Simulation summary

At the r2SCAN+D3(BJ) level, monoclinic HfTa₂Pt₂S₁₀ in C2/m (-1.5% biaxial strain in the (100) plane) shows a maximum distance from Pt to its first-shell neighbors of 2.413 angstrom and a perpendicular strain ε_⊥ along the (100) normal of 1.744 %.
According to DD-PBE0, cubic LiTaF₆ in Fm3̄m has a calculated direct gap E_g,dir of 12.52 eV.
At the r²SCAN level, orthorhombic Sc₄S₃O₄ in Amm2 shows a calculated bandgap energy of 1.90 eV.
According to r2SCAN+D3(BJ), Cu3AuF8 in C2/m (remark: not the ground state; doubtful) has a CBM effective mass of 2.68 m_e.
At the HSE level, rhombohedral MnPtBr₆ in R3̄ shows a calculated bandgap energy of 2.11 eV.
According to r2SCAN+D3(BJ), rhombohedral SrLa₂SnO₆ in R3 (on the lattice of CaLa2SnO6) has a ⟨ε_∞⟩ of 4.096, a direction-averaged n(0) of 2.024 and a refractive index difference n_e − n_o of -0.080.
According to PET-OMAD-S (machine-learned potential), trigonal Cd₆S₃SeTe₂ in P3m1 has a G_VRH of 15.14 GPa, a Hill Young's modulus E_H of 41.25 GPa, a c11 of 70.54 GPa, a c12 of 42.03 GPa, a c13 of 35.65 GPa and a c33 of 82.07 GPa.
According to SOGGA, monoclinic ordered SrSn₂Te₂.₅S₀.₅ in C2/m (remark: doubtful: it includes the strain energy of another functional's geometry) has a SrSn₂Te₃–SrSn₂S₃ mixing energy (Immm endmembers as reference) of 12.64 meV atom⁻¹.
According to GW (G₀W₀@HSE06), tetragonal Cu₂HOCl in P4mm has a calculated direct gap E_g,dir of 2.472 eV.
At the HSE level, monoclinic ordered Cd₀.₆Zn₀.₄S₀.₂Te₀.₈ in Cm (-3.6% biaxial strain in the (010) plane, other dimensions held) shows a nearest-neighbor distance averaged over all atoms of 2.556 angstrom, a min. Te–1NN distance of 2.597 angstrom and a maximum distance from Te to its first-shell neighbors of 2.775 angstrom.
According to SCAN, rhombohedral ordered SrS₀.₅Se₀.₅ in R3m has a V/N of 29.3 A^3/atom.
According to BEEF-vdW, rhombohedral ZrTeHI in R3m has a V/N of 24.6 A^3/atom.
At the PET-MAD-S 1.6 (machine-learned potential) level, CaAlF6 in Fm-3m (remark: without LO-TO splitting) shows a highest optical phonon frequency at Γ of 603 cm^-1.
At the HSE level, cubic TiTaMnNi in F4̄3m shows a Poisson's ratio from the Hill-averaged bulk and shear moduli of 0.351, an aggregate compressional wave velocity V_P of 5.454 km/s, a transverse sound velocity v_t of the polycrystalline aggregate of 2.616 km/s and an elastic Debye temperature θ_D of 366.4 K.
At the r²SCAN level, hexagonal La2O3 in P-3m1 (+2% uniaxial strain along [1-100]) shows an a-axis lattice constant of 3.979 angstrom, a c of 6.095 angstrom, a mass per unit volume of 6.582 g/cm3, a nearest-neighbor distance averaged over all atoms of 2.434 angstrom, a min. O–1NN distance of 2.370 angstrom and a maximum distance from O to its first-shell neighbors of 2.811 angstrom. Experiment gives unstrained La2O3 (P-3m1) a = 3.93, c = 6.12 Å (powder X-ray diffraction) and a density of 6.51 g/cm³ (approximate).
At the GGA-PBEsol level, tetragonal CuAgCl₂ in P4̄m2 shows a V/N of 21.6 A^3/atom.
According to MS1, cubic Zr₆AuAg in Pm3̄ has a formation energy from the elements of -0.27 eV per atom.
At the r²SCAN level, tetragonal In₂SnSe in I4̄2d shows a bulk modulus B of 40 GPa.
At the PET-OMat-S (machine-learned potential) level, hexagonal SrLiAs in P6̄m2 shows a V/N of 24.5 A^3/atom. When SrLiAs (Pnma) is measured, the volume is 23.13 Å³/atom (295 K, diffraction).
According to GGA-PBEsol, hexagonal Ta₆BSi₂ in P6̄2m has a calculated bandgap energy of 0.00 eV.
According to rMGGAC, tetragonal CsRbGeBr₄ in I4mm (-2% biaxial strain in the (110) plane) has a calculated direct gap E_g,dir of 1.579 eV.
At the MACE-MPA-0+D3(BJ) (machine-learned potential) level, hexagonal ordered GaTe₀.₅S₀.₅ in P6₃mc (+0.8% biaxial strain in the (0001) plane) shows a frequency of the lowest Γ-point optical mode (negative values denote imaginary frequencies) of 21.78 cm^-1.
At the HISS level, Nb3Pt4 in I4/mmm shows a density of states within about 0.2 eV of the Fermi energy of 0.378 states/eV per atom.
According to r²SCAN, tetragonal NaHS in I4/m (+1.2% biaxial strain in the (001) plane) has a frequency of the lowest Γ-point optical mode (negative values denote imaginary frequencies) of 38.58 cm^-1, a ⟨ε_∞⟩ of 3.186, a direction-averaged n(0) of 1.785 and a refractive index difference n_e − n_o of -0.075.